Q: What does HSEsol give for SnGeO₂ in Pmn2₁, No. 31?
A: The calculated lowest direct bandgap is 2.815 eV.

Task: estimate the PBEsol result for orthorhombic sodium tantalate in Pnma, No. 62 (under an applied pressure of 6 GPa).
Answer: volume 11.3 A^3/atom
Measurements on NaTaO3 (Pnma) at ambient pressure find a volume of 12.54 Å³/atom (diffraction).

Q: What does AM05 give for Hf5TiN6 in P4/mmm (-2% uniaxial strain along [100])?
A: The volume is 11.0 A^3/atom.

Q: What does r²SCAN give for O3-NaRhO₂ ((0001) plane strained biaxially by +3%)?
A: The E_strained − E_unstrained is 18.96 meV per atom and the average in-plane stress (σxx + σyy)/2 (tensile > 0) is 9.299 GPa.